DFT results

Formula & Symmetry & Case & Functional & Remark & Result & observed \\
\hline
w-BN & - & - & GW (G0W0@PBE) & - & theoretical VBM–CBM gap 6.72 eV & BN (phase not stated): band gap 6.4 eV (300 K, indirect) \\
NiOs$_{3}$Al$_{4}$ & No. 229 & - & PET-OMAD-S (machine-learned potential) & - & transverse wave speed c$_{T}$ in a polycrystalline solid 3.067 km/s; Debye temperature (elastic) 432.1 K & - \\
TiSiC$_{2}$ & No. 115 & - & r²SCAN & without LO-TO splitting & highest optical phonon frequency at Γ 774 cm-1 & - \\
BaHg & No. 166 & - & PET-OMAD-S (machine-learned potential) & - & volume 34.3 Å3/atom & - \\
hcp Ag & P63/mmc & - & GGA-PBE & - & electronic DOS in a window of about ±0.2 eV centered on the Fermi energy 0.277 states/eV per atom & - \\
MoGeSi & No. 129 & - & GGA-PBEsol & - & density 7.745 g/cm3; ⟨d$_{NN}$⟩ 2.596 angstrom; cell parameter a 3.243 angstrom; unit cell dimension c 8.019 angstrom; ⟨d⟩ from the Mo site to its 10 NNs 2.653 angstrom & - \\
Ti$_{4}$V$_{2}$CN & No. 164 & - & GGA-PBEsol & - & volume 12.7 Å3/atom & - \\
MoCoRhCu & No. 119 & - & GGA-PBEsol & - & volume 12.5 Å3/atom & - \\
AuAg$_{2}$Sn & No. 164 & - & GGA-PBEsol & - & electrical resistivity at 300 K 8.5 μΩ·cm & - \\
NaZnSb & No. 129 & -1% biaxial strain parallel to (001) & GGA-PBEsol & - & volume 23.5 Å3/atom & unstrained NaZnSb (P4/nmm): volume 24.61 Å³/atom (diffraction) \\
TaGe & No. 194 & - & DFT-LDA & - & electronic DOS in a window of about ±0.2 eV centered on the Fermi energy 0.831 states/eV per atom & - \\
OsO2 & P42/mnm & -1.5% biaxial strain in the (110) plane & GGA-PBEsol & - & electron-phonon coupling constant λ 0.757; electronic mean free path ℓ at 300 K 5.590 nm & - \\
LuPd2Sn & Fm-3m & - & GGA-PBEsol & - & ΔE$_{f}$ -0.89 eV/atom & - \\
PtAlCu$_{2}$ & No. 119 & - & r²SCAN & - & electronic DOS in a window of about ±0.2 eV centered on the Fermi energy 0.320 states/eV per atom; average electron speed at the Fermi level 8.319 10⁵ m/s; VRH shear modulus G 55.61 GPa; Young's modulus (Voigt–Reuss–Hill average) 151.5 GPa; C11 224.9 GPa; C12 150.1 GPa & - \\
fluorite-type PtSn$_{2}$ & No. 225 & - & DFT-LDA & - & volume 21.8 Å3/atom & volume 22.25 Å³/atom (diffraction) \\
O3-type NaCoO$_{2}$ & - & +1% biaxial strain parallel to (0001) & r²SCAN & - & volume 9.4 Å3/atom & - \\